Calculated properties

| compound | space group | system | method | remark | top zone-centre optical mode [cm-1] | measured |
|---|---|---|---|---|---|---|
| La2CdCuSi2 | #187 | - | MACE-MPA-0 (machine-learned potential) | without LO-TO splitting | 297 | - |
| Sc3CuO6 | #2 | - | r2SCAN | without LO-TO splitting | 682 | - |
| Au2CrO2 | #164 | - | HSE06 | without LO-TO splitting | 602 | - |
| ordered CdS0.25Te0.75 | #160 | - | PBEsol | without LO-TO splitting | 264 | - |
| Na2LiTlI4 | Cmmm | -1% biaxial strain in the (010) plane | LDA | without LO-TO splitting | 223 | - |
| Ru4PtAl5 | P4/mmm | - | r2SCAN | without LO-TO splitting | 357 | - |
| NbRh | P2/m | at 12 GPa | r2SCAN | without LO-TO splitting | 235 | - |
| CoSiN2 | P63/mmc | - | HSE06 | without LO-TO splitting | 986 | - |
| gallium tantalate | #216 | with the lattice vectors of GaVO4 | r2SCAN+D3(BJ) | without LO-TO splitting | 1250 | - |
| LaNi2Ga | #194 | - | PBEsol | without LO-TO splitting | 250 | - |
| LaH2I | #164 | sheared by +5.4% between the [11-20] and [0001] axes | PET-MAD-S 1.6+D3(BJ) (machine-learned potential) | without LO-TO splitting | 1027 | - |
| LaCuS2 | #156 | - | HISS | without LO-TO splitting | 319 | - |
| Cs2Sr2PBi | #99 | (100) plane strained biaxially by -1.5% | PBEsol | without LO-TO splitting | 190 | - |
| PdSb2 | Pnnm | +2.4% uniaxial strain along [010] | r2SCAN | without LO-TO splitting | 190 | - |
| SnCd2SSe2 | #156 | - | PET-MAD-S 1.6 (machine-learned potential) | without LO-TO splitting | 207 | - |
| Li2PbSe3 | #44 | - | PBEsol | without LO-TO splitting | 371 | - |
| Ga2Al2NSb3 | R3m | - | r2SCAN | without LO-TO splitting | 709 | - |
| PtNi2Al | #119 | - | HSE06 | doubtful; without LO-TO splitting | 305 | - |
| BeTe | P-3m1 | - | GFN1-xTB (tight binding) | doubtful: it relaxed to a cell whose proportions differ from the given one's by over 8%; without LO-TO splitting | 680 | BeTe (F-43m): highest zone-centre phonon = 461 cm⁻¹ (film, Raman scattering) |
| GaAl3BAs5 | #160 | (0001)-plane biaxial strain: +1.5%, cell clamped out of plane | r2SCAN | without LO-TO splitting | 623 | - |
| B2PSb | #160 | +1% uniaxial deformation along [11-20] | PBEsol | doubtful: differences from other cells or methods may come from unequal k-meshes, smearings or other settings; without LO-TO splitting | 773 | - |
| ScAsS2 | P1 | - | PET-MAD-S 1.6 (machine-learned potential) | without LO-TO splitting | 370 | - |
| Na2PbHgCl6 | #146 | -1.5% uniaxial deformation along [1-100] | r2SCAN | without LO-TO splitting | 240 | - |
| GeGa2O4 | #40 | (010) plane strained biaxially by -1% | r2SCAN | without LO-TO splitting | 871 | - |
| Hf2ZrGa3Al6 | #69 | - | r2SCAN | without LO-TO splitting | 341 | - |
| InAl2NAs2 | #8 | with the lattice vectors of InAl2NSb2 | SevenNet-0 (machine-learned potential) | without LO-TO splitting | 623 | - |
| 4H-silicon carbide | #186 | sheared by +1.5% between the [0001] and [1-100] axes | r2SCAN | without LO-TO splitting | 929 | unstrained SiC (3-layer polytype, F-43m): highest zone-centre phonon = 795 cm⁻¹ (Raman) |
| RbK2LaI6 | #146 | - | r2SCAN | without LO-TO splitting | 132 | - |
| K3AgBr3I | Cm | - | r2SCAN | without LO-TO splitting | 158 | - |
| ordered InP0.875As0.125 | #216 | - | GFN1-xTB (tight binding) | without LO-TO splitting | 332 | - |
| Al7P2Bi3Sb2 | #160 | - | PET-MAD-S 1.6 (machine-learned potential) | without LO-TO splitting | 420 | - |
| Cs2AgScCl6 | #225 | - | r2SCAN | without LO-TO splitting | 297 | - |